DFT results

## Ga$_3$Se$_2$S in P3m1, No. 156, -0.75% (0001) biaxial strain
rev-vdW-DF2 results
mean electron mass: 0.15 electron masses

## HgCl in I4/mmm, No. 139
HSEsol results
calculated smallest direct gap: 4.062 eV
hole mass (harmonic mean over directions): 1.320 m_e

## TaNb$_2$Se$_6$H$_3$ in Cm, No. 8, 33% unlike-species pairs, Cm ordering
PET-OMAD-S (machine-learned potential) results
remark: doubtful: it includes the strain energy of another functional's geometry
energy of formation: -0.77 eV per atom

## IrN2 in P21/c, -2.25% biaxial strain in the (100) plane
PET-MAD-S 1.6 (machine-learned potential) results
volume: 8.8 Å³ per atom

## MoCuO4 in Cmmm
DFT (r2SCAN) results
net moment: 0.16 μB per atom

## L21 MnPd$_2$In, +3% (001) biaxial strain
DFT (PBEsol) results
density of states within about 0.2 eV of the Fermi level: 0.528 states/eV per atom
mean Fermi velocity: 6.011 10⁵ m/s
spin polarisation near the Fermi level: -28.48 %
largest spin moment on one atom: 3.855 μB
magnetocrystalline anisotropy (positive for an easy axis): 0.064 meV/atom
magnetocrystalline anisotropy per volume (positive for an easy axis): 0.647 MJ/m³
observed: unstrained MnPd2In (Fm-3m): ordered moment = 4.3 μB (for Mn, by neutron diffraction)

## VTi$_2$C$_2$ in P6$_3$/mmc, No. 194
MACE-MPA-0 (machine-learned potential) results
volume: 11.8 Å³ per atom

## Sn$_2$Se$_3$Te in R3m, No. 160
hybrid DFT (HSE06) results
remark: doubtful: it includes the strain energy of another functional's geometry
energy of formation: 0.00 eV per atom

## HfSi$_5$CGe$_5$ in P3m1, No. 156
DFT (r2SCAN) results
energy of formation: 0.30 eV per atom

## SrCa$_2$CuSi$_2$O$_8$ in P-3m1, No. 164
DFT (r2SCAN) results
energy of formation: -2.87 eV per atom

## ScCrMo$_4$ in C2/m, No. 12
PET-OMat-S (machine-learned potential) results
shear modulus (Hill average): 62.69 GPa
Young's modulus (Hill average): 168.8 GPa
Poisson's ratio (Hill average): 0.346
longitudinal speed of sound in a polycrystal: 5.617 km/s
transverse speed of sound in a polycrystal: 2.723 km/s
elastic Debye temperature: 363.5 K

## Sc$_4$TaP$_5$ in Immm, No. 71
DFT (PBEsol) results
density of states within about 0.2 eV of the Fermi level: 0.271 states/eV per atom